{"compound": "BiTiTaO6", "space_group": "P-31c", "method": "r2SCAN", "band gap pressure coefficient [meV/GPa]": -25.8, "calculated volume deformation potential of the band gap a_V [eV]": 3.80, "calculated direct band gap deformation potential ∂E_g,dir/∂ln V [eV]": 3.34, "bulk modulus [GPa]": 147}
{"compound": "LaAu2O4", "space_group": "C2/c", "method": "r2SCAN", "band gap pressure coefficient [meV/GPa]": -1.4, "calculated volume deformation potential of the band gap a_V [eV]": 0.20, "calculated direct band gap deformation potential ∂E_g,dir/∂ln V [eV]": 0.04, "volume scaling exponent of the magnetic moment": 0.18, "bulk modulus [GPa]": 140}
{"compound": "RhGeTe", "space_group": "Pbca", "method": "r2SCAN", "band gap pressure coefficient [meV/GPa]": 0.6, "calculated volume deformation potential of the band gap a_V [eV]": -0.08, "calculated direct band gap deformation potential ∂E_g,dir/∂ln V [eV]": 0.80, "bulk modulus [GPa]": 118}
{"compound": "C12H16F4O4", "space_group": "P-1", "method": "r2SCAN+rVV10", "band gap pressure coefficient [meV/GPa]": -35.9, "calculated volume deformation potential of the band gap a_V [eV]": 0.51, "calculated direct band gap deformation potential ∂E_g,dir/∂ln V [eV]": 0.53, "bulk modulus [GPa]": 14.2}
{"compound": "CaZn3(CO3)4", "space_group": "R32", "method": "r2SCAN", "band gap pressure coefficient [meV/GPa]": 22.1, "calculated volume deformation potential of the band gap a_V [eV]": -2.58, "calculated direct band gap deformation potential ∂E_g,dir/∂ln V [eV]": -2.90, "bulk modulus [GPa]": 116}
{"compound": "strontium scandate", "space_group": "Pnma", "method": "r2SCAN", "band gap pressure coefficient [meV/GPa]": 2.6, "calculated volume deformation potential of the band gap a_V [eV]": -0.40, "calculated direct band gap deformation potential ∂E_g,dir/∂ln V [eV]": -0.40, "bulk modulus [GPa]": 155}
{"compound": "C4H6ClN3Zn", "space_group": "P21/c", "method": "r2SCAN+rVV10", "band gap pressure coefficient [meV/GPa]": 35.4, "calculated volume deformation potential of the band gap a_V [eV]": -0.67, "calculated direct band gap deformation potential ∂E_g,dir/∂ln V [eV]": -0.67, "bulk modulus [GPa]": 19.0}
{"compound": "ferroelectric Pb5Al3F19", "method": "r2SCAN", "band gap pressure coefficient [meV/GPa]": -11.7, "calculated volume deformation potential of the band gap a_V [eV]": 0.47, "calculated direct band gap deformation potential ∂E_g,dir/∂ln V [eV]": 0.61, "bulk modulus [GPa]": 40.3}
{"compound": "AgNO3", "space_group": "R3c", "experimental value": "AgNO3 (Pbca): bulk modulus = 28.8 GPa", "method": "r2SCAN", "band gap pressure coefficient [meV/GPa]": -19.4, "calculated volume deformation potential of the band gap a_V [eV]": 0.54, "calculated direct band gap deformation potential ∂E_g,dir/∂ln V [eV]": -0.87, "bulk modulus [GPa]": 28.1}
{"compound": "MnTiMoO6", "space_group": "P42nm", "method": "r2SCAN+U", "band gap pressure coefficient [meV/GPa]": 20.4, "calculated volume deformation potential of the band gap a_V [eV]": -4.42, "calculated direct band gap deformation potential ∂E_g,dir/∂ln V [eV]": -4.42, "volume scaling exponent of the magnetic moment": 0.39, "bulk modulus [GPa]": 217}
{"compound": "Cd3BeS4", "space_group": "I-42m", "method": "r2SCAN", "band gap pressure coefficient [meV/GPa]": 43.6, "calculated volume deformation potential of the band gap a_V [eV]": -2.97, "calculated direct band gap deformation potential ∂E_g,dir/∂ln V [eV]": -2.97, "bulk modulus [GPa]": 68.2}
{"compound": "BaHf(BO3)2", "space_group": "R-3c", "method": "r2SCAN", "band gap pressure coefficient [meV/GPa]": -4.4, "calculated volume deformation potential of the band gap a_V [eV]": 0.38, "calculated direct band gap deformation potential ∂E_g,dir/∂ln V [eV]": 0.38, "bulk modulus [GPa]": 87.7}
{"compound": "SrCaSe2", "space_group": "P4/mmm", "method": "r2SCAN+rVV10", "band gap pressure coefficient [meV/GPa]": -44.3, "calculated volume deformation potential of the band gap a_V [eV]": 2.20, "calculated direct band gap deformation potential ∂E_g,dir/∂ln V [eV]": 2.20, "bulk modulus [GPa]": 49.8}
{"compound": "BaIn2ZrF8", "space_group": "P2/m", "method": "r2SCAN", "band gap pressure coefficient [meV/GPa]": -32.7, "calculated volume deformation potential of the band gap a_V [eV]": 0.85, "calculated direct band gap deformation potential ∂E_g,dir/∂ln V [eV]": 0.09, "bulk modulus [GPa]": 26.0}
{"compound": "c-indium sesquioxide", "experimental value": "bulk modulus = 184 GPa (powder, synchrotron XRD in diamond anvil cell at room temperature)", "method": "r2SCAN", "band gap pressure coefficient [meV/GPa]": 33.5, "calculated volume deformation potential of the band gap a_V [eV]": -5.67, "calculated direct band gap deformation potential ∂E_g,dir/∂ln V [eV]": -5.67, "bulk modulus [GPa]": 169}
{"compound": "Sr2Mn2O5", "space_group": "Pbam", "method": "r2SCAN+U", "band gap pressure coefficient [meV/GPa]": 9.5, "calculated volume deformation potential of the band gap a_V [eV]": -1.13, "calculated direct band gap deformation potential ∂E_g,dir/∂ln V [eV]": -1.06, "volume scaling exponent of the magnetic moment": 0.21, "bulk modulus [GPa]": 119}